Calculated properties

Q: What does r2SCAN give for the (001) r-TiAl2 surface?
A: The surface energy γ is 1.72 J/m².

Q: What does HSE06 give for BaAl(BO3)F2 [P6_3/m]?
A: The calculated Eg (direct) is 8.66 eV.
As measured, BaAl(BO3)F2 (P-62c) has an optical gap of 7.52 eV (UV absorption edge).

Task: estimate the r2SCAN result for MnS [P6_3/mmc].
Answer: heat of formation -1.09 eV/atom
As measured, MnS (amorphous) has a formation enthalpy of -51.1 kcal/mol, or -1.11 eV/atom (298 K, precipitated, pink).

Q: What does r2SCAN give for ZrNi2Al5 [I4/mmm]?
A: The density is 4.93 g/cm3, the decomposition energy (negative if stable) is 3 meV/atom, the cohesive energy per atom is 4.74 eV/atom and the density of states at the Fermi energy is 0.29 per eV per atom.

Task: estimate the r2SCAN+rVV10 result for the (12-38) Pb3SnTe4 surface [R-3m].
Answer: surface energy γ 0.39 J/m²

Q: What does r2SCAN+U give for Pb2Ti3O8 [C2/m]?
A: The density is 6.28 g/cm3 and the decomposition energy (negative if stable) is 22 meV/atom.

Q: What does r2SCAN give for the (101) surface of ScNiSn [Pnma] (no spin)?
A: The E_vac − EF is 3.71 eV.

Q: What does r2SCAN give for NdCdIn2 [P4/mmm]?
A: The density is 7.99 g/cm3, the decomposition energy (negative if stable) is -16 meV/atom and the density of states at the Fermi energy is 0.32 per eV per atom.